Calculated properties

Calculations on VCuIn in #129 with DFT (PBEsol) yield an E$_f$ of 0.0 eV/atom.

Calculations on Y$_2$MnRh$_2$ in #71 with BEEF-vdW (remark: doubtful: it includes the strain energy of another functional's geometry) yield an E$_f$ of -0.6 eV/atom.

Calculations on Zr$_2$WSiGe in #26 (2/2 SL) with DFT (PBEsol) yield a V/N of 17 A^3/atom.

With PBEsol+U, we obtain for CsGdSe2 in R-3m a calculated band gap of 1.5 eV.

With HLE17, we obtain for Ba$_2$Sr$_2$AgAuO$_4$F$_2$ in #8 (2/2 SL) a m$_e$* of 1.13 m0.

Calculations on Hf$_2$Zr$_2$MnFe$_3$ in #123 (4/4 SL) with DFT (PBEsol) yield a spin polarization near the Fermi level of -4.22 %.

Calculations on Ti$_6$ZnSn in #123 (1/1 SL) with DFT-LDA yield a density of states within about 0.4 eV of the Fermi energy of 1.313 states/eV per atom.

When MnFe2Si (Fm-3m) is measured, the saturation moment per atom is 0.625 μB (isothermal magnetization at 100 K). Calculations on MnFe$_2$Si in #123 with DFT (r2SCAN) yield a magnetic moment of 1.8 μ_B/atom.

Experimentally, PdGa (P213) has a formation enthalpy of -0.7421 eV/atom (powder, direct synthesis calorimetry). Calculations on PdGa in #221 with TM yield an E$_f$ of -0.6 eV/atom.

With HLE17, we obtain for YScTa2Ir4Sb4 in P21 (2 + 2 superlattice) (remark: doubtful: the result may have an error that comes from the set-up or the analysis) a directionally averaged hole effective mass (harmonic mean) of 0.491 m0.

Calculations on a sheet of GaAlSeS (two layers, turned 180°, Se over S) with HSE06+D3 yield a calculated band gap of 2.3 eV.

With DFT (PBEsol), we obtain for WMoRuRh in P4/mmm (2 + 2 superlattice) a V/N of 14 A^3/atom.

Calculations on V$_3$Ru in #63 with DFT (PBEsol) yield a density of states within about 0.4 eV of the Fermi energy of 0.704 states/eV per atom.

Calculations on CrHfC$_2$ in #141 with DFT (PBEsol) yield a C$_{44}$ of 101.1 GPa, a highest phonon frequency at q = 0 for the cell used in the calculation of 687.1 1/cm, a ν$_H$ of 0.260, a longitudinal sound speed in the polycrystalline material of 6.386 km s⁻¹, a polycrystalline shear wave velocity of 3.635 km s⁻¹ and a θ$_D$ from elastic constants of 551.3 K.

Calculations on ZrNi2Si2 in I4/mmm with LAK yield a calculated band gap of 0.0 eV.

Calculations on Mg2Au4AlGa in P-3m1 (1 + 1 superlattice) with rSCAN yield a density of states within about 0.4 eV of the Fermi energy of 0.211 states/eV per atom.

With hybrid DFT (HSE06), we obtain for Sr$_2$FeCuO$_4$ in #12 (2/2 SL) (remark: not the ground state) a magnetic moment of 0.4 μ_B/atom.

Calculations on Rb$_2$MnBr$_4$ in #139 with PBEsol+SOC (remark: not the ground state) yield a magnetic moment of 0.7 μ_B/atom.

Calculations on Li$_2$LaYCu$_4$P$_4$ in #164 (1/1 SL) with AM05 yield a V/N of 15 A^3/atom.

With DFT-LDA, we obtain for ordered PdAl$_{0.5}$Ga$_{0.5}$ in #123 (2/2 SL) a V/N of 14 A^3/atom.

With DFT (PBEsol), we obtain for ordered SrNiCuSi$_{0.5}$Ge$_{0.5}$ in #156 (2/2 SL) a V/N of 19 A^3/atom.

With DFT-LDA, we obtain for YNi$_2$Si$_2$ in #129 a density of states within about 0.4 eV of the Fermi energy of 0.515 states/eV per atom.

With DFT (r2SCAN), we obtain for ZnInAsSe in R3m a m$_e$* of 0.06 m0.

With DFT (PBEsol), we obtain for CsRbMgCdSb2 in Pmm2 (1 + 1 superlattice) a V/N of 34 A^3/atom.

Calculations on YGe$_2$ in #191 with r2SCAN+D3(BJ)+SOC yield an E$_f$ of -0.6 eV/atom.

With PBEsol+DMFT, we obtain for Ta2Cr3Co in R-3m a largest long-lived d-shell local moment in the paramagnetic state of 0.326 μB, a largest unscreened (instantaneous) d-shell local moment of 1.959 μB and a mass enhancement m*/m of 1.286.

With SevenNet-0 (machine-learned potential), we obtain for ordered Zr$_2$Te$_{0.5}$Se$_{0.5}$ in #12 an arithmetic mean of the Voigt and Reuss shear moduli of 28.73 GPa, a Young's modulus (Voigt–Reuss–Hill average) of 78.59 GPa, a highest phonon frequency at q = 0 for the cell used in the calculation of 219.6 1/cm, a ν$_H$ of 0.368, a longitudinal sound speed in the polycrystalline material of 4.503 km s⁻¹ and a polycrystalline shear wave velocity of 2.059 km s⁻¹.

With DFT (r2SCAN), we obtain for SrFeCoP$_2$ in #119 a density of states within about 0.4 eV of the Fermi energy of 0.429 states/eV per atom.

With EAM (force field), we obtain for Ti$_2$CuAl$_2$ in #107 (remark: doubtful: it relaxed to a cell whose proportions differ from the given one's by over 8%) an arithmetic mean of the Voigt and Reuss shear moduli of 28.71 GPa, a Young's modulus (Voigt–Reuss–Hill average) of 76.33 GPa, a C$_{11}$ of 139.7 GPa, a C$_{12}$ of 43.35 GPa, a C$_{13}$ of 63.04 GPa and a C$_{33}$ of 75.92 GPa.

Calculations on Au2Cu in Cmcm with mBEEF yield a density of states within about 0.4 eV of the Fermi energy of 0.270 states/eV per atom.

Calculations on TiCoPdIn in P4/nmm with PBEsol+DMFT yield a largest long-lived d-shell local moment in the paramagnetic state of 0.430 μB, a largest unscreened (instantaneous) d-shell local moment of 1.609 μB and a mass enhancement m*/m of 1.561.

With DFT (r2SCAN), we obtain for UCo2Ni2Sn in Imm2 (1 + 1 superlattice) a density of states within about 0.4 eV of the Fermi energy of 1.391 states/eV per atom.